- C15 Cr2Ti, +1% strain applied along the [111] axis: HSE06 hybrid DFT theoretical band gap 0.00 eV
- Cd2SeTe (R3m): ωB97X theoretical band gap 4.96 eV
- CuRhTe4 (P2/m), -1.6% strain applied along the [100] axis: r2SCAN+D3(BJ) theoretical band gap 0.00 eV
- La2CdN2 (I4/mmm): WC theoretical band gap 0.00 eV
- CdAg2GeCl6 (R3): B3PW91 theoretical band gap 4.01 eV
- CdAs2 (I4122), -0.75% uniaxial strain along [110]: HSE06 hybrid DFT theoretical band gap 0.88 eV; vs experiment: unstrained CdAs2 (tetragonal, I4122): band gap = 1.0 eV
- AlGa5P6 (P3m1): r2SCAN meta-GGA theoretical band gap 1.84 eV
- Na5KH4F2 (Cm): WC theoretical band gap 3.42 eV
- B6Sb5P (P31m), under +1.5% shear between [11-20] and [0001]: HSE06 hybrid DFT theoretical band gap 1.34 eV
- LaZrN2I (P21/m), at 2 GPa: HSE06 hybrid DFT theoretical band gap 2.86 eV
- Al2In3AsSb4 (R3m), (0001) plane strained biaxially by -0.5%: r2SCAN+D4 (remark: doubtful: so small a gap may close between the k-points) theoretical band gap 0.02 eV
- beta-SiC: B1WC theoretical band gap 2.28 eV; vs experiment: band gap = 2.3 eV (β (cubic, 3C))
- Li2Rb2SiO4 (C2/m): DD-RSH-CAM theoretical band gap 7.34 eV
- Mo2ZrO8 (C2/c), +1% strain applied along the [100] axis: HISS theoretical band gap 5.05 eV
- LaPdCo4 (Cmmm): DFT (PBEsol) theoretical band gap 0.00 eV
- Au2GaAlSe4 (I-42m): PBE0+SOC theoretical band gap 0.98 eV
- Na4KBr5 (R-3m): DFT-LDA theoretical band gap 4.07 eV
- SnSrN2 (I-42d), in the unit cell of CaSnN2: RS-DDH theoretical band gap 2.96 eV
- ZnMg3S3Te (R3m): HSE06 hybrid DFT theoretical band gap 2.76 eV
- GaAgTe2 (R3m), in the unit cell of AgInTe2: r2SCAN+SOC theoretical band gap 0.00 eV; vs experiment: unstrained GaAgTe2 (chalcopyrite, I-42d): band gap = 1.32 eV (300 K)
- In4Al3P4As3 (R3m): AK13 theoretical band gap 1.83 eV
- Zn3S2Te (I-4m2): GLLB-SC theoretical band gap 2.03 eV
- beta′-MoO3 (P2_1/c), under +4.5% shear between [010] and [001]: PBE0+SOC theoretical band gap 3.61 eV; vs experiment: unstrained MoO3 (orthorhombic layered, Pnma): band gap = 3.0 eV
- SnTi3 (Pmmn), in the unit cell of Ti3Al: PBEsol+SOC theoretical band gap 0.00 eV